{"formula": "LaNi2Si", "sg": "R-3m", "observed": "volume 17.63 Å³/atom (293 K, diffraction)", "xc": "MACE-MPA-0 (machine-learned potential)", "volume per atom [Å^3/atom]": 17.6}
{"formula": "Sc2InAlN4", "sg": "P2/m", "xc": "WC", "electron band mass [mₑ]": 0.50}
{"formula": "AgPd", "sg": "P3m1", "xc": "r2SCAN+SOC", "mean density of states in a window of roughly ±0.2 eV centred on EF [states/eV per atom]": 0.668, "mean Fermi velocity ⟨vF⟩ [10⁵ m/s]": 4.633}
{"formula": "PbGeSi6", "sg": "Amm2", "xc": "HSE06 hybrid DFT", "remark": "doubtful: so small a gap may close between the k-points", "calculated band gap [eV]": 0.07}
{"formula": "NaBaBO3", "sg": "C2/m", "xc": "HSE06 hybrid DFT", "remark": "doubtful: it includes the strain energy of another functional's geometry", "E_form [eV per atom]": -2.60}
{"formula": "Ta4NbW", "sg": "Amm2", "xc": "WC", "mean density of states in a window of roughly ±0.4 eV centred on EF [states/eV per atom]": 1.145}
{"formula": "Ta3NbW2", "sg": "P4/mmm", "xc": "r2SCAN-L", "volume per atom [Å^3/atom]": 17.4}
{"formula": "BaCa2Pb3S6", "sg": "C2/m", "xc": "r2SCAN meta-GGA", "⟨ε∞⟩": 6.745, "polarization-averaged long-wavelength refractive index": 2.597}
{"formula": "Sr4N2HBr", "sg": "R-3m", "xc": "DFT (PBEsol)", "remark": "without LO-TO splitting", "highest phonon wavenumber at q = 0 (without LO–TO splitting) [cm^-1]": 747}
{"formula": "strontium tungsten oxide (SrWO4)", "sg": "I41/a", "case": "on the lattice of BaWO4", "xc": "optB88-vdW", "calculated band gap [eV]": 4.54}
{"formula": "BaGaSi", "sg": "P-6m2", "xc": "rev-vdW-DF2", "volume per atom [Å^3/atom]": 26.9}
{"formula": "HgCd3S2Se2", "sg": "R3m", "xc": "DFT (PBEsol)", "mean density of states in a window of roughly ±0.2 eV centred on EF [states/eV per atom]": 0.344}